{"formula": "CuIn4", "sg": "Ccce", "case": "(110) surface, t_film = 10.9 Å", "xc": "r2SCAN", "average DOS within approximately ±0.2 eV of the Fermi level [states/eV per atom]": 0.363}
{"formula": "epsilon-MoO3", "case": "2D slab, 2 monolayers", "experiment": "MoO3 (orthorhombic alpha-MoO3, Pnma): smallest direct gap 3.2 eV (nanostructure, diffuse reflectance spectroscopy)", "xc": "LDA", "calculated lowest direct band-gap energy E_dir [eV]": 2.493}
{"formula": "Ti8Si7Ge", "sg": "C2/m", "case": "As substituting for Si (site 2 of 5), 1 in 14", "xc": "PBEsol", "average DOS within approximately ±0.4 eV of the Fermi level [states/eV per atom]": 0.593}
{"formula": "KCl", "case": "(110)-oriented slab, roughly 9 Å in thickness, outermost K sites occupied by Cs", "xc": "PBEsol+D3(BJ)", "VBM depth below vacuum [eV]": 4.87}
{"formula": "TiCrN2", "sg": "P4/mmm", "case": "(110) surface, t_film = 4.2 Å", "xc": "PBEsol", "average DOS within approximately ±0.2 eV of the Fermi level [states/eV per atom]": 0.515, "spin polarization near EF [%]": 16.94, "maximum spin magnetic moment on a single atom [μB]": 1.903}
{"formula": "NiPd", "sg": "R-3m", "xc": "PBE", "remark": "doubtful: it includes the strain energy of another functional's geometry", "ΔHf [eV per atom]": 0.10}
{"formula": "Co2NiSi6", "sg": "Immm", "case": "neutral Si vacancy (4-fold site), 36-atom cell", "xc": "PBE", "mean radial shift ⟨Δr⟩ of the defect's first neighbours (negative if inward) [Å]": -0.099, "maximum host-atom displacement Δr_max [Å]": 0.123}
{"formula": "FeCo2Ni", "sg": "P4/mmm", "xc": "PBEsol", "bulk elastic modulus [GPa]": 224}
{"formula": "InGa3Se4", "sg": "P3m1", "xc": "GLLB-SC", "calculated largest spacing between adjacent energy levels near the Fermi level [eV]": 1.176, "calculated HOMO-LUMO energy gap ΔEHL [eV]": 1.176}
{"formula": "MoP4", "sg": "C2/c", "case": "(001) surface, t_film = 8.1 Å", "xc": "PBE", "work function [eV]": 4.79}
{"formula": "CdZn3O4", "sg": "P1", "xc": "PBE", "unit cell dimension a [Å]": 6.402, "b [Å]": 6.704, "c-axis lattice parameter [Å]": 10.47}
{"formula": "SnGeSi3", "sg": "Cm", "case": "Sb substitutional on Sn (SbSn) (next to 4 Si), substituted fraction x = 1/6", "xc": "PBEsol", "unit cell dimension a [Å]": 13.26, "b [Å]": 4.047, "c-axis lattice parameter [Å]": 9.849, "mean distance between the dopant and its 4 nearest neighbours [Å]": 2.602, "relative variation of the volume per atom [%]": -0.102}
{"formula": "Zr3Al", "sg": "Pm-3m", "xc": "r2SCAN", "remark": "doubtful: it includes the strain energy of another functional's geometry", "ΔHf [eV per atom]": -0.31}
{"formula": "VNbO4", "sg": "I41md", "case": "(110) surface, t_film = 9.4 Å", "xc": "HSE06", "calculated bandgap energy [eV]": 2.31}
{"formula": "AlAs", "case": "(10-10)-oriented slab, roughly 14 Å in thickness, outermost As sites occupied by P", "xc": "HSE06@PBE", "VBM depth below vacuum [eV]": 5.88}
{"formula": "RuRhAl2", "sg": "P4/mmm", "case": "neutral Ru-site vacancy (VRu), 32-atom supercell", "xc": "revTPSS", "average DOS within approximately ±0.4 eV of the Fermi level [states/eV per atom]": 0.367}